Computed values

- Cu2ThTi2O7 (space group Cmcm): hybrid DFT (HSE06) cell volume per atom 12 A^3/atom
- LiNbO3-type MgTiO3 (space group R3c): DFT (PBEsol) cell volume per atom 10 A^3/atom [experiment: MgTiO3 (R-3): volume 10.25 Å³/atom (diffraction)]
- Bi2OS2 (space group Pnma): hybrid DFT (HSE06) calculated minimum direct energy gap 1.94 eV [experiment: Bi2OS2 (P4/nmm): optical gap 0.99 eV (from a Tauc plot that assumes a direct transition, at an unstated temperature, by diffuse reflectance, on a powder)]
- Ba4P2S (space group Cc, monoclinic), (11-1)-oriented surface: r2SCAN+rVV10 (remark: may be polar) surface energy γ 0.7 J/m²
- AcB6 (space group Pm-3m, cubic): DFT (PBEsol) cell volume per atom 10 A^3/atom
- Cu4CdZnGe2O8 (space group P1, triclinic): hybrid DFT (HSE06) calculated band-gap energy 1.1 eV
- Ca3PbO (space group P63/mmc, hexagonal), (11-21)-oriented surface: DFT (r2SCAN) vacuum work function 2.5 eV [experiment: Ca3PbO (Pm-3m): work function 3.5 eV (single crystal, (001) face, UPS)]
- L12 ScPt3 (space group Pm-3m), neutral Pt vacancy: r2SCAN with the RPA's correction RPA-corrected E_f(V_Pt) 2.34 eV
- HfCu2As2 (space group P-3m1, trigonal), (01-11)-oriented surface: DFT (r2SCAN) surface energy γ 0.5 J/m²
- K6Sn2SiS9 (space group Pnma, orthorhombic): DFT (r2SCAN) cell volume per atom 28 A^3/atom
- K2Ba3HgAs2S2 (space group P-3m1, trigonal): DFT (r2SCAN) calculated band-gap energy 1.6 eV
- Cd2SF2 (space group P42/nmc): DD-r2SCANH with spin-orbit coupling calculated band-gap energy 3.2 eV
- Mg4Zn2As2Te3 (space group R-3m, rhombohedral), (10-14)-oriented surface: r2SCAN+rVV10 surface energy γ 0.7 J/m²
- ordered Cs0.5Rb0.5 (space group Pmma, orthorhombic): DFT (r2SCAN) cell volume per atom 108 A^3/atom
- Fe6Ga2Al (space group C2/m, monoclinic): DFT (r2SCAN) B0 156 GPa
- calcium thiosilicate (space group Pnma, orthorhombic): DFT (r2SCAN) electronic part of the relative permittivity at the r²SCAN level 4.08